Simulation summary

| formula | symmetry | system | method | remark | result | measured |
|---|---|---|---|---|---|---|
| HgZnAs2P2 | C2 | C2 order with 50% unlike pairs | HSE | doubtful: it includes the strain energy of another functional's geometry | enthalpy of formation -0.1 eV per atom | - |
| GaAlV6 | P-4m2 | - | r²SCAN | - | a-axis lattice constant 4.782 Å; c 9.533 Å; mass per unit volume 6.129 g/cm³; mean NN distance 2.447 Å | - |
| NbS2 | I41/a | - | GGA-PBEsol | without LO-TO splitting | highest phonon wavenumber at q = 0 (without LO–TO splitting) 450 cm-1 | NbS2 (3-layer polytype, R3m): highest zone-centre phonon = 450 cm⁻¹ (Raman spectroscopy) |
| BeNa2SiTeSe3 | P1 | - | PET-MAD-S 1.6 (machine-learned potential) | - | cell volume per atom 25 Å³/atom | - |
| ZrPbSi2O7 | C2 | on the lattice of CaZrSi2O7 | vdW-DF | doubtful | directional harmonic mean hole mass ⟨1/m_h*⟩⁻¹ 1.814 m_e | - |
| AlGaMgSe2TeS | P1 | - | GGA-PBEsol | - | enthalpy of formation -0.8 eV per atom | - |
| Co7Rh | P-6m2 | -2.4% biaxial strain in the (11-20) plane | HSE | - | net magnetic moment μ 1.8 μB/atom | - |
| Nb5CrN6 | C2/m | - | SevenNet-0 (machine-learned potential) | not the ground state | enthalpy of formation -0.8 eV per atom | - |